PbTaCSn (#156) by LDA -> volume 20.4 Å³/atom
V3Pb (P63/mmc) by r²SCAN -> volume 16.1 Å³/atom; vs experiment: V3Pb (Pm-3n): volume 15.04 Å³/atom (diffraction)
CuIn5O8 (#216), under uniaxial strain of +1% in the [001] direction by GGA-PBE -> volume 13.8 Å³/atom
PdS (P63/mmc) by PET-MAD-S 1.6 (machine-learned potential) -> volume 16.4 Å³/atom; vs experiment: PdS (P42/m): volume 17.07 Å³/atom (diffraction)
GdLaPd4 (#216), biaxial ε∥ = +1%, (001) plane by GGA-PBEsol -> volume 19.0 Å³/atom
C40 TaGe2, biaxial ε∥ = -1.5%, (10-10) plane by PET-MAD-S 1.6 (machine-learned potential) -> volume 15.6 Å³/atom; vs experiment: unstrained TaGe2 (P6222): volume 15.79 Å³/atom (diffraction)
HfGe2VO8 (#21) by GGA-PBE -> volume 11.8 Å³/atom
Ge2ScGaTe5 (#160) by LDA -> volume 26.8 Å³/atom
413 MAX phase Ti4AlN3, under uniaxial strain of -1.5% in the [0001] direction by GFN1-xTB (tight binding) -> volume 10.2 Å³/atom; vs experiment: unstrained Ti4AlN3 (P63/mmc): volume 11.33 Å³/atom (diffraction)
Sn (#194) by PET-MAD-S 1.6 (machine-learned potential) -> volume 35.6 Å³/atom; vs experiment: Sn (I41/amd): volume 27.06 Å³/atom (298 K, diffraction)
ScGaN2 (#156), biaxial ε∥ = +4.5%, (11-20) plane by LDA -> volume 13.2 Å³/atom
InGa3Te4 (#156) by MACE-MPA-0+D3(BJ) (machine-learned potential) -> volume 30.6 Å³/atom